Calculated properties

PET-OMat-S (machine-learned potential) run on Fe₄Sn₃ (I4/mmm, tetragonal) (remark: doubtful: the cell is unstable against strain in DFT) finished: bulk modulus B = 50 GPa
HISS run on Sn₃SeTeS (C2, monoclinic) (remark: doubtful: the cell and its end members may not have kept one structure) finished: excess enthalpy over a mechanical mixture of Immm Sn₃SeTe₂ and Immm Sn₃SeS₂ = 11.04 meV per atom
r2SCAN run on zinc oxide (P4₂/mmc, tetragonal) finished: theoretical bandgap energy = 0.0 eV; vs measured: ZnO (P63mc): band gap = 3.37 eV (powder, 10 K, photoluminescence)
PET-MAD-S 1.6 (machine-learned potential) run on Ba₂SrSO₆ (Fm3̄m, cubic) finished: V/N = 14 Å3/atom